Computed values

Q: What does PBEsol give for ordered Cs0.5Rb0.5H(11-20) surface in R-3m (8.6 Å film)?
A: The valence band maximum below the vacuum level is 3.0 eV.

Q: What does LDA give for ordered Si0.75Ge0.25(010) surface in Imm2 (6.4 Å film, hydrogen-capped)?
A: The valence band maximum below the vacuum level is 4.8 eV.

Q: What does HSE06@PBE give for ordered Zr0.25Hf0.75O2(100) surface in Cmmm (10.3 Å film)?
A: The valence band maximum below the vacuum level is 8.2 eV.

Q: What does r2SCAN+D3(BJ) give for a two-dimensional structure of rhombohedral Bi2Se3 (3 layers)?
A: The valence band maximum below the vacuum level is 5.7 eV.

Task: estimate the HSE06@PBE result for the (001) surface of LiI in Fm-3m (5.9 Å film).
Answer: valence band maximum below the vacuum level 6.7 eV
When LiI (Fm-3m) is measured, the ionisation energy is 7.3 eV (photoemission threshold).

Q: What does LDA give for beta-Ga2O3(100) surface in C2/m (18.2 Å film)?
A: The valence band maximum below the vacuum level is 7.4 eV.

Q: What does PBE give for rutile SnO2(100) surface in P4_2/mnm (7.2 Å film)?
A: The valence band maximum below the vacuum level is 8.0 eV.
Experimentally, SnO2 (rutile, P42/mnm) has an ionisation energy of 8.5 eV.

Task: estimate the PW91 result for wurtzite CdTe(10-10) surface in P6_3mc (8.1 Å film).
Answer: valence band maximum below the vacuum level 5.3 eV
Experimentally, CdTe (F-43m) has an ionisation energy of 5.9 eV (photoemission threshold).

Task: estimate the r2SCAN+rVV10 result for a two-dimensional structure of PbSnO2 in P4/nmm (1 layer) (remark: doubtful).
Answer: valence band maximum below the vacuum level 6.0 eV

Q: What does PBEsol give for the (100) surface of Ag2HgSiTe4 in I-42m (6.3 Å film)?
A: The valence band maximum below the vacuum level is 5.1 eV.

Q: What does PBE give for the (001) surface of Cu2GaAlO4 in Pnnm (7.3 Å film)?
A: The valence band maximum below the vacuum level is 4.6 eV.

Task: estimate the MS2 result for a (100)-oriented surface of stishovite (SiO2) (4.2 Å film).
Answer: valence band maximum below the vacuum level 9.1 eV
Experiment gives SiO2 (amorphous) an ionisation energy of 9.4 eV.

Q: What does PBEsol give for ordered Mg0.75Zn0.25O(110) surface in P4/mmm (4.2 Å film)?
A: The valence band maximum below the vacuum level is 4.9 eV.

Q: What does HSE06@PBE give for the (110) surface of SnSiO4 in C2221 (5.1 Å film)?
A: The valence band maximum below the vacuum level is 9.6 eV.

Q: What does PBE+D3(BJ) give for a two-dimensional structure of MoSeTe in R3m (2 layers) (remark: doubtful)?
A: The valence band maximum below the vacuum level is 5.4 eV.

Task: estimate the PBE result for a (10-10) film of InAs (about 8 Å thick, with N for the outermost As).
Answer: valence band maximum below the vacuum level 4.8 eV

Task: estimate the r²SCAN result for ordered Sn0.25Si0.75(010) surface in Fmm2 (19.2 Å film, hydrogen-capped).
Answer: valence band maximum below the vacuum level 4.4 eV

Task: estimate the PBE result for PbCl2-type CaF2(010) surface (7.1 Å film).
Answer: valence band maximum below the vacuum level 7.9 eV
When CaF2 (Fm-3m) is measured, the ionisation energy is 11.96 eV (printed as work function, Fermi energy plus half the gap).

Task: estimate the PBE+D3(BJ) result for a two-dimensional structure of TaReS4 in Pm (3 layers) (remark: doubtful).
Answer: valence band maximum below the vacuum level 5.2 eV

Task: estimate the LDA result for In3Al2P3As2(11-20) surface in R3m (8.3 Å film).
Answer: valence band maximum below the vacuum level 5.4 eV

Q: What does HSE06+D3(BJ) give for a two-dimensional structure of ordered Mg0.5Zn0.5Br2 in P2/m (2 layers)?
A: The valence band maximum below the vacuum level is 8.0 eV.

Q: What does PBEsol give for LiGaO2(001) surface in P4_12_12 (8.0 Å film)?
A: The valence band maximum below the vacuum level is 6.4 eV.

Q: What does r²SCAN give for the (110) surface of rock-salt PbTe in Fm-3m (11.4 Å film)?
A: The valence band maximum below the vacuum level is 4.6 eV.
When PbTe (Fm-3m) is measured, the ionisation energy is 5 eV (photoemission threshold).

Task: estimate the PBE result for CdAs2O6(11-20) surface in P-31m (4.9 Å film).
Answer: valence band maximum below the vacuum level 7.4 eV